Calculated properties

Task: estimate the r²SCAN result for SrCuSn (space group Imm2).
Answer: cell volume per atom 24.8 Å³/atom

Task: estimate the r²SCAN result for GaSc₂Zr (space group P4/mmm, no. 123).
Answer: cell volume per atom 21.0 Å³/atom

Q: What does r²SCAN give for AuIr₂Ta₂ (space group P4/mbm, no. 127)?
A: The cell volume per atom is 16.9 Å³/atom.

Q: What does r2SCAN+rVV10 give for C₃H₁₀N₂O₂ (space group Pna2₁, no. 33)?
A: The cell volume per atom is 8.4 Å³/atom.
As measured, it has a volume of 8.78 Å³/atom (100 K, diffraction).